PBEsol predicts that Sr2ZrSnO6 in P4/mmm has a calculated smallest direct gap of 3.050 eV. LDA (VWN)+SOC gives CdCl2 in R-3m a calculated smallest direct gap of 3.348 eV. In experiments on it, the band gap is 6.4 eV (single crystal, near-normal-incidence reflectance). HSE06@PBE predicts that Si2CO6 in C2 (at 5 GPa) has a calculated smallest direct gap of 8.732 eV. GW (G0W0 from PBE) gives zincblende CuCl a calculated smallest direct gap of 1.451 eV. Measurements on it find a band gap of 3.4 eV (direct). PBE0@PBE predicts that a two-dimensional crystal of ordered W0.5Mo0.5S1.5Se0.5 has a calculated smallest direct gap of 2.865 eV. PBE predicts that Ge5Si7 in P3m1 (under uniaxial strain of -1% in the [1-100] direction) (remark: doubtful: the gap is so narrow that the bands may be crossed or inverted) has a calculated smallest direct gap of 0.405 eV. HSE06@PBE gives ordered Sn0.25Si0.75O2 in P2/m (under uniaxial strain of -1.5% in the [001] direction) a calculated smallest direct gap of 5.093 eV. HSE06@PBE gives M'-type YTaO4 ((100)-plane biaxial strain: -0.5%) a calculated smallest direct gap of 6.369 eV. Measurements on unstrained YTaO4 (C2/c) find a band gap of 5.0 eV (transmittance). HSE06@PBE predicts that Y2InN3 in P-3m1 has a calculated smallest direct gap of 1.933 eV. GLLB-SC predicts that CsCu2I3 in Cmcm has a calculated smallest direct gap of 4.209 eV. HSE06 predicts that Au2BiSbS4 in Cc has a calculated smallest direct gap of 2.340 eV. LDA gives LaScTe3 in P3m1 a calculated smallest direct gap of 0.976 eV. HSE06@PBE gives HfGe2Si3N8 in Pm ((100)-plane biaxial strain: +1.6%) a calculated smallest direct gap of 4.058 eV. PBEsol gives ordered Sn1.5Si1.5N4 in P-6 a calculated smallest direct gap of 1.460 eV. HSE06@PBE predicts that Mg8S7Se in P3m1 (+1% uniaxial strain along [0001], other dimensions held) has a calculated smallest direct gap of 3.637 eV. PBE0 gives WSiGe in P3_212 (uniaxial [0001] strain of +1.5%, laterally clamped) a calculated smallest direct gap of 1.578 eV. GW (G0W0 from PBE) gives NaNO2 in Imm2 (-2.4% biaxial strain in the (100) plane) a calculated smallest direct gap of 6.809 eV. Measurements on unstrained NaNO2 (Imm2) find an optical gap of 3.22 eV (77 K, optical absorption onset). LDA predicts that BaSrZrSnO6 in F-43m ((001)-plane biaxial strain: +1%) has a calculated smallest direct gap of 4.447 eV. rev-vdW-DF2 gives B3N2P in C2/m a calculated smallest direct gap of 1.051 eV. PBEsol gives ordered In0.5Ga0.5AlO3 in R3 (at 5 GPa) a calculated smallest direct gap of 3.530 eV. LDA gives MgGeO2 in Amm2 (at 15 GPa) a calculated smallest direct gap of 1.317 eV. PBEsol gives AgLiSb2F12 in R-3m (at 5 GPa) a calculated smallest direct gap of 1.625 eV. HSE06@PBE predicts that ordered Cd0.5Zn0.5Te in Pmn2_1 has a calculated smallest direct gap of 1.613 eV. GLLB-SC predicts that Mg3SeTe2 in Imm2 (+3% uniaxial strain along [100], other dimensions held) has a calculated smallest direct gap of 4.262 eV.